Formula	Symmetry	Case	lab value	Theory	Remark	Result
GaPTe2Se2	P1	-	-	DFT (LDA)	doubtful: it relaxed to a cell whose proportions differ from the given one's by over 8%	average electron effective mass 0.61 m_0
RuTa5(010) slab	Cmmm, orthorhombic	6.8 Å film	-	vdW-DF2	-	density of states within about 0.2 eV of the Fermi energy 1.071 states/eV per atom
Zr4C2SbS	P-6m2, hexagonal	Sc_Zr (site 1 of 2), 1 in 16	-	MS-B86bl	-	density of states within about 0.4 eV of the Fermi energy 0.379 states/eV per atom
Pt5S4Se3Te3	P1, triclinic	neutral V_Se (site 1 of 3), 30-atom cell, from the pure elements	-	HSE06+D3(BJ)	doubtful: it includes the strain energy of another functional's geometry	formation energy E_f 2.20 eV
nickel(II) orthosilicate spinel	-	-	Ni2SiO4 (Pnma): ordered moment 2.03 μB (for Ni, 2 K, neutron powder diffraction)	r2SCAN+rVV10	-	max. atomic spin moment ms 1.659 μB
LiK2Sb	Cmcm, orthorhombic	-	-	r2SCAN+rVV10	-	computed widest gap in the density of states around EF 1.295 eV; computed E_gap (HOMO-LUMO) 1.295 eV
GeSi7	P1	neutral Si vacancy (site 1 of 14), 32-atom cell, Si-rich	-	DFT-HSE06	doubtful: it includes the strain energy of another functional's geometry	formation energy E_f 4.16 eV
antiperovskite ZnNi3C	-	Li_Zn, 1 in 8	-	DFT-PBEsol	-	substitution energy E_sub -0.30 eV
NiBaO2(100) slab	Cmcm, orthorhombic	8.4 Å film	-	DFT-r2SCAN	-	mean NN distance 2.031 Å; distance between the top and bottom atomic planes of the slab 7.873 Å; closest atom–atom distance 1.806 Å
Sn12CuAu6(11-20) slab	R-3, rhombohedral	12.1 Å film	-	DFT-HSE06	-	work function 4.13 eV
CoNb4As(101) slab	P4/mcc, tetragonal	5.9 Å film	-	vdW-DF-C09	doubtful: it includes the strain energy of another functional's geometry	surface energy 2.56 J/m2
Sn2Ca2SrBa	Pmn21, orthorhombic	-	-	PET-MAD-S 1.6 (machine-learned potential)	-	average volume per atom 36.5 Å³ per atom
LiCN4H2O	-	2D sheet	-	DFT-r2SCAN	-	IP 5.95 eV
Mo3WSe5Te3	Pm, monoclinic	-	-	DFT-HSE06	-	computed widest gap in the density of states around EF 1.240 eV; computed E_gap (HOMO-LUMO) 1.240 eV
C54 Al2Ru	-	Hf_Al, 1 in 16	-	MACE-MPA-0 (machine-learned potential)	-	substitution energy E_sub 0.82 eV
Al2GaRhSc3Ge2	Amm2, orthorhombic	-	-	PBEsol+DMFT	-	largest persistent d-electron local moment in the paramagnet 0.034 μB; maximum instantaneous local moment of a d shell 1.151 μB; mass enhancement factor 1.009